DFT results

monoclinic CdCu2SiS3Se (Cm) by MACE-MPA-0 (machine-learned potential) (remark: without LO-TO splitting) => highest optical phonon frequency at Γ 449 cm^-1
tetragonal Fe2Sr2OS2Cl2 (I4/mmm), +1% uniaxial strain along [001] by DFT (PBEsol) => V/N 18.6 Å3/atom
rhombohedral GaIn6Sb7 (R3m) by DFT (r2SCAN) => electronic DOS in a window of about ±0.4 eV centered on the Fermi energy 0.057 states/eV per atom
hexagonal AuAgCs2Te2 (P-6m2) by DFT (PBEsol) => formation energy from the elements -0.64 eV per atom
hexagonal Rh3Au (P-6m2), on the lattice of IrRh3 by DFT (PBEsol) => ab-plane electron-phonon resistivity at room temperature 14.86 μΩ·cm, 300 K lattice-scattering resistivity along c 16.05 μΩ·cm, electron-phonon coupling strength λ 0.529, electronic MFP λe (T = 300 K) 3.736 nm
Sr4Se3S (Pm-3m) by DFT (PBEsol) => V/N 29.1 Å3/atom
Sr2AlBiO6 (I4/m) by DFT (PBEsol) (remark: doubtful) => εs 20.2
monoclinic PtTaSe3Te (Cm), -2.4% biaxial strain in the (100) plane by rVV10 => min. optical phonon freq. at Γ (imag. as negative) 68.93 cm^-1
triclinic AgLi3Cs2Cl4I2 (P1) by DFT (r2SCAN) => formation energy from the elements -1.74 eV per atom
tetragonal AlHfC2 (P4/mmm) by DFT (PBEsol) => electrical resistivity at 300 K 21.5 μΩ·cm
monoclinic HgCd2MgTe4 (Pm) by BEEF-vdW => formation energy from the elements -0.45 eV per atom
orthorhombic PtNa2P2 (Cmcm) by DFT (r2SCAN) => V/N 21.2 Å3/atom
rhombohedral MgTe (R-3m) by HSE06+D3(BJ) => calculated Eg (direct) 2.888 eV; vs expt.: MgTe (F-43m): band gap = 3.6 eV
monoclinic Zn4SSe3 (Cm), -1% biaxial strain in the (001) plane by DFT (PBEsol) (remark: without LO-TO splitting) => highest optical phonon frequency at Γ 308 cm^-1
trigonal AgScTe2 (P-3m1) by PET-OMAD-S (machine-learned potential) => bulk modulus K 58 GPa
orthorhombic SnCdO3 (Pnma) by hybrid DFT (HSE06) => calculated Eg (direct) 2.610 eV; vs expt.: optical gap = 3.0 eV (at an unstated temperature)
rhombohedral YLaSeP (R3m) by hybrid DFT (HSE06) (remark: without LO-TO splitting) => highest optical phonon frequency at Γ 293 cm^-1
monoclinic HgCd2MgS4 (Pm), +2.4% uniaxial strain along [001] by DFT (PBEsol) => V/N 24.5 Å3/atom
tetragonal Sc2S (P4/nmm), +1.5% biaxial strain in the (100) plane by DFT (r2SCAN) => electronic DOS in a window of about ±0.2 eV centered on the Fermi energy 0.735 states/eV per atom, E(ε) − E(0) 3.678 meV atom⁻¹, avg. in-plane stress (+ = tension) 1.847 GPa
cubic InPtZr (F-43m) by DFT (r2SCAN) => bulk modulus K 132 GPa
tetragonal Ca2SSe (P4/mmm), +0.75% biaxial strain in the (001) plane by hybrid DFT (HSE06) => calculated band gap Eg 3.24 eV
rhombohedral ZrHf2N2 (R3m) by DFT (PBEsol) (remark: without LO-TO splitting) => highest optical phonon frequency at Γ 503 cm^-1
tetragonal PtDySi3 (I4mm) by MACE-MPA-0 (machine-learned potential) => bulk modulus K 133 GPa
tetragonal HgMgS2 (P-4m2) by DFT (PBEsol) => elastic-constant Debye temperature TD 212.5 K